1. TiGeO4 (Cmmm, #65): HSEsol calculated VBM–CBM gap 2.74 eV
2. Sn5GeSi4 (Imm2), -1% biaxial strain in the (001) plane: PW91 calculated VBM–CBM gap 0.40 eV
3. In3GaO6 (R3), +1.5% biaxial strain in the (0001) plane, other dimensions held: HSE06@PBE calculated VBM–CBM gap 2.70 eV
4. W2MoV3Si3 (I4mm, #107): r²SCAN calculated VBM–CBM gap 0.00 eV
5. AlB2Sb3 (Fmm2, #42): rev-vdW-DF2 calculated VBM–CBM gap 0.00 eV
6. wurtzite aluminum arsenide (P6_3mc, #186): HSEsol calculated VBM–CBM gap 2.35 eV; vs experiment: AlAs (zincblende, F-43m): band gap = 2.13 eV (300 K)
7. Mo2Cr2CN3 (P-6m2), P-6m2 order with 15% unlike pairs: LDA calculated VBM–CBM gap 0.00 eV
8. LaAl2Ge2 (P-3m1, #164): LAK calculated VBM–CBM gap 0.00 eV; vs experiment: band gap = 0 eV (a metal, no gap)
9. HfZr2SiO8 (Pmm2, #25): GW (G0W0 from PBEsol) calculated VBM–CBM gap 2.91 eV
10. PbS2 (lead(IV) sulfide) (P4_2/nmc, #137): B3LYP calculated VBM–CBM gap 0.00 eV
11. BeIBr (Ima2, #46), -1.2% isotropic strain within the (001) plane: HSE06@PBE calculated VBM–CBM gap 5.44 eV
12. P2OTe2 (P4/nmm, #129): HSEsol calculated VBM–CBM gap 0.00 eV
13. W2MoO9 (Cmmm, #65), +4.5% isotropic strain within the (001) plane: LAK calculated VBM–CBM gap 0.60 eV
14. SnGe2N4 (R3m, #160), [1-100]–[11-20] shear strain: +1.2%: HSE06@PBE calculated VBM–CBM gap 2.10 eV
15. Ti2N2O (Cmc21): PBE0 calculated VBM–CBM gap 4.01 eV
16. Zn4Ta2O9 (P-3c1, #165): revPBE calculated VBM–CBM gap 3.27 eV
17. Cd2ScAl3O8 (R-3m), on the lattice of Zn2ScAl3O8: GGA-PBEsol calculated VBM–CBM gap 2.97 eV
18. corundum-type indium(III) sulfide, +0.8% isotropic strain within the (0001) plane: BLYP calculated VBM–CBM gap 0.00 eV; vs experiment: unstrained In2S3 (β, I41/amd): band gap = 2.1 eV (indirect)
19. RbKNb2O6 (P4/mmm, #123), under uniaxial strain of +1.6% in the [001] direction, other dimensions fixed: GGA-PBEsol calculated VBM–CBM gap 1.45 eV
20. MgLu2O4 (I4/mmm, #139), under 3 GPa pressure: HSE06@PBE calculated VBM–CBM gap 5.22 eV
21. Ta2O5 (tantala) (Cmmm, #65), +1% axial strain in the [010] direction: LDA calculated VBM–CBM gap 2.01 eV; vs experiment: unstrained Ta2O5 (phase not stated): band gap = 3.9 eV
22. HfSi7C8 (Pm): TPSS calculated VBM–CBM gap 1.77 eV
23. YSc4InN6 (Cm, #8): HSE06 calculated VBM–CBM gap 1.49 eV
24. CsO (cesium peroxide) (Immm, #71), +2% axial strain in the [001] direction: HSE06@PBE calculated VBM–CBM gap 3.42 eV